DFT results

As measured, unstrained MgAuGa (P-62m) has a volume of 17.62 Å³/atom (296 K, diffraction).
Task: estimate the DFT-r2SCAN result for MgAuGa in P$\bar{6}$2m (+1% biaxial strain in the (11-20) plane).
Answer: volume 17.8 Å³ per atom

Experiment gives Zr3GeO8 (I-42m) a volume of 10.91 Å³/atom (diffraction).
Task: estimate the MACE-MPA-0+D3(BJ) (machine-learned potential) result for Zr$_3$GeO$_8$ in Cmmm.
Answer: volume 12.2 Å³ per atom

Task: estimate the DFT-PBEsol result for Ta$_3$WC$_4$ in R$\bar{3}$m (+2% uniaxial strain along [0001]).
Answer: volume 10.9 Å³ per atom

Task: estimate the MACE-MPA-0 (machine-learned potential) result for tetragonal BaNi$_2$As$_2$ in I4/mmm (+2% uniaxial strain along [001]).
Answer: volume 20.3 Å³ per atom

Q: What does AM05 give for RuNiSi4 in R-3m (at 3 GPa)?
A: The volume is 13.6 Å³ per atom.

Task: estimate the SevenNet-0 (machine-learned potential) result for FeCoB2 in Amm2 (-1% uniaxial strain along [100]).
Answer: volume 7.9 Å³ per atom

Task: estimate the PBE+D3(BJ) result for ZrTi$_2$SnS$_8$ in C2/m (+3% uniaxial strain along [100]).
Answer: volume 20.7 Å³ per atom

In the lab, TlPbI3 (Cmcm) shows a volume of 40.81 Å³/atom (diffraction).
Task: estimate the rSCAN result for TlPbI3 in Pm-3m.
Answer: volume 49.1 Å³ per atom

Q: What does PET-OMat-S (machine-learned potential) give for TaW$_3$ in Ama2 (+1.5% uniaxial strain along [001])?
A: The volume is 17.0 Å³ per atom.

Task: estimate the MACE-MPA-0 (machine-learned potential) result for LaY2ScO6 in P3m1.
Answer: volume 13.9 Å³ per atom

Q: What does DFT-PBEsol give for CuAlOS in R3m?
A: The volume is 12.3 Å³ per atom.

Q: What does DFT-PBE give for Al3Ge2 in P4/mbm?
A: The volume is 18.2 Å³ per atom.